Simulation summary

vdW-DF-cx gives rhombohedral perovskite lanthanum aluminum oxide (-3% (0001) biaxial strain) a mean atomic volume of 10.4 Å^3/atom. In experiments on unstrained LaAlO3 (R-3c), the volume is 11.05 Å³/atom (diffraction). optB88-vdW predicts that lithium magnesium iodide (Li2MgI4) (space group Cmmm) has a mean atomic volume of 30.3 Å^3/atom. DFT-LDA gives indium bismuth chloride (InBiCl6) (space group P312) a mean atomic volume of 27.4 Å^3/atom. DFT-LDA predicts that magnesium beryllium selenide (Mg3BeSe4) (space group P-43m) has a mean atomic volume of 22.9 Å^3/atom. PBEsol+D3(BJ) gives B2NP (space group Pmn21) (at 3 GPa) a mean atomic volume of 8.4 Å^3/atom. DFT (PBEsol) predicts that Nb2MoZn (space group P4/mmm) (-1.5% uniaxial strain along [110]) has a mean atomic volume of 15.9 Å^3/atom. SCAN+rVV10 predicts that niobium titanium ruthenium carbide (NbTiRuC) (space group P-6m2) has a mean atomic volume of 13.0 Å^3/atom. DFT (r2SCAN) gives titanium silver indium nitride (Ti4AgInN2) (space group P-6m2) a mean atomic volume of 13.9 Å^3/atom. vdW-DF3-opt2 predicts that 1T-tantalum(IV) selenide has a mean atomic volume of 21.7 Å^3/atom. Experimentally, TaSe2 (P63/mmc) has a volume of 21.75 Å³/atom (diffraction). r2SCAN+SOC predicts that the Ba-Zn-Ga-Al compound BaZnGa2Al (space group I-4m2) has a mean atomic volume of 22.1 Å^3/atom. MACE-MPA-0 (machine-learned potential) predicts that scandium gallium sulfide (Sc2GaS) (space group C2/m) has a mean atomic volume of 19.4 Å^3/atom. MACE-MPA-0 (machine-learned potential) gives SrSbO2Cl (space group Cmcm) a mean atomic volume of 19.6 Å^3/atom. DFT (r2SCAN) predicts that InGaB2N4 (space group I-42m) (+1.6% (110) biaxial strain) has a mean atomic volume of 9.4 Å^3/atom. PET-MAD-S 1.6 (machine-learned potential) predicts that Hg2Zn2Se3Te (space group Cm) has a mean atomic volume of 27.5 Å^3/atom. DFT (PBEsol) gives Hg3PClI2 (space group Pm) a mean atomic volume of 31.7 Å^3/atom. DFT (PBEsol) gives antiperovskite manganese copper nitride (remark: not the ground state) a mean atomic volume of 10.3 Å^3/atom. PET-OMat-S (machine-learned potential) gives lead zinc telluride (Pb3Zn2Te5) (space group I-4m2) a mean atomic volume of 40.0 Å^3/atom. SevenNet-l3i5 (machine-learned potential) predicts that BaAgCuZn (space group R3m) has a mean atomic volume of 25.1 Å^3/atom. hybrid DFT (HSE06) gives the Mg-Zr-Zn compound MgZrZn2 (space group P4/mmm) a mean atomic volume of 18.1 Å^3/atom. revTPSS predicts that Al2SbAs (space group P-4m2) has a mean atomic volume of 26.1 Å^3/atom. hybrid DFT (HSE06) gives BeZn2Te3 (space group P3m1) (at 1.5 GPa) a mean atomic volume of 26.0 Å^3/atom. DFT (PBEsol) predicts that TiRu2IrAl2 (space group Cmmm) has a mean atomic volume of 13.6 Å^3/atom. PBEsol+D3(BJ) gives argutite (germanium oxide) (+0.8% strain applied along the [001] axis) a mean atomic volume of 9.4 Å^3/atom. In the lab, unstrained GeO2 (P42/mnm) shows a volume of 9.23 Å³/atom (diffraction). r2SCAN+SOC gives magnesium scandium zirconium nitride (MgScZr2N) (space group P4/mmm) a mean atomic volume of 18.3 Å^3/atom.